Task: estimate the r²SCAN result for the neutral Ga vacancy (site 1 of 3) in gallium aluminum nitride (Ga2AlN3) (P-4m2) (supercell size: 48 atoms) (remark: doubtful: the cell, or its vacuum, may be too small for this result).
Answer: net spin moment of the cell 1 μB and largest spin moment on one atom 0.398 μB

Q: What does r²SCAN+rVV10 give for MnSeF (P3m1)?
A: The net moment is 1.33 μB/atom.

Q: What does r²SCAN+D3(BJ)-ATM give for a neutral Pd vacancy (site 4 of 4) in Pd9Au2Ag (P4/mmm) (24-atom cell, from the pure elements)?
A: The defect formation energy is 1.22 eV.

Task: estimate the r²SCAN+D3(BJ) result for the (010) face of lithium aluminum gallium oxide (Li3AlGa2O6) (Cm) (film thickness 9.2 Å).
Answer: electron affinity 3.75 eV

Q: What does HISS+SOC give for Sn incorporated on the Zr sublattice in a sheet of ZrPtSSe3 (1 out of 6) (remark: doubtful)?
A: The electron affinity is 4.61 eV.

Task: estimate the HSE result for Cd substituting for Cu in Pt7Cu (Fm-3m) (1 in 4).
Answer: substitution energy -0.57 eV

In experiments on Mn3Si2Te6 (P-31c), the ordered moment is 4.55 μB (for Mn, neutron diffraction).
Task: estimate the HSE result for Mn3Si2Te6 (P-31c) (remark: not the ground state).
Answer: computed widest gap near the Fermi level 0.849 eV, computed gap between filled and empty levels 0.849 eV and largest spin moment on one atom 4.694 μB

Q: What does r²SCAN give for the (10-10) face of cesium gold oxide (Cs3AuO) (P63/mmc) (film thickness 6.7 Å)?
A: The computed band gap is 1.75 eV.